First-principles data

MACE-MPA-0 (machine-learned potential) predicts that CdPrCsSe₃ in No. 63 (-3% equibiaxial strain in (001), other strain components zero) has an energy difference ΔE with respect to the unstrained lattice of 9.989 meV atom⁻¹ and an average in-plane stress (σxx + σyy)/2 (tensile > 0) of -1.636 GPa.

r2SCAN meta-GGA predicts that SiC in No. 58 has a bulk elastic modulus of 210 GPa. Experimentally, SiC (phase not stated) has a bulk modulus of 230.2 GPa (Birch-Murnaghan fit to 68.4 GPa with K0' = 4, diamond anvil cell compression).

SevenNet-l3i5 (machine-learned potential) gives CsUCuSe3 in Cmcm (+0.5% biaxial strain in the (100) plane) an average volume per atom of 30.4 A^3/atom. In experiments on unstrained CsUCuSe3 (Cmcm), the volume is 29.22 Å³/atom (153 K, diffraction).

DFT-LDA gives BiCuCo in No. 216 a total magnetic moment per atom of 0.00 μ_B/atom.

SCAN0 gives BeLiNaGeSe₄ in No. 82 a theoretical band-gap energy of 3.95 eV.

r²SCAN+rVV10 predicts that Ni₄HfS₄ in No. 121 (under biaxial strain of +0.5% in the (110) plane) has a D(E) averaged from about 0.2 eV below to about 0.2 eV above EF of 0.819 states/eV per atom, an energy difference ΔE with respect to the unstrained lattice of 0.302 meV atom⁻¹ and an average in-plane stress (σxx + σyy)/2 (tensile > 0) of 0.665 GPa.

r2SCAN meta-GGA gives Cd₆SSeTe₄ in No. 8 a transverse wave speed cT in a polycrystalline solid of 1.386 km s⁻¹ and a θD^el of 144.3 K.

HSE06 hybrid DFT predicts that CaRuO4 in I41/amd (-1% biaxial strain in the (001) plane) has a theoretical band-gap energy of 2.44 eV.

r2SCAN meta-GGA gives In₄SbSe₃ in No. 139 (under biaxial strain of +1% in the (001) plane) an average volume per atom of 26.2 A^3/atom.

DFT (PBEsol) gives In₃Co₄Mn in No. 166 (+1.5% equibiaxial strain in (0001), other strain components zero) a D(E) averaged from about 0.2 eV below to about 0.2 eV above EF of 0.769 states/eV per atom, a spin polarization ratio near the Fermi energy of 10.01 %, a highest spin magnetic moment among all atomic sites of 3.258 μ_B, an energy difference ΔE with respect to the unstrained lattice of 7.067 meV atom⁻¹ and an average in-plane stress (σxx + σyy)/2 (tensile > 0) of 5.309 GPa.

r²SCAN+SOC gives MoTiSe₄ in No. 8 a D(E) averaged from about 0.2 eV below to about 0.2 eV above EF of 0.543 states/eV per atom.

PET-OMat-S (machine-learned potential) predicts that Cu₂AgNi₂ in No. 107 has a formation energy per atom of 0.10 eV/atom.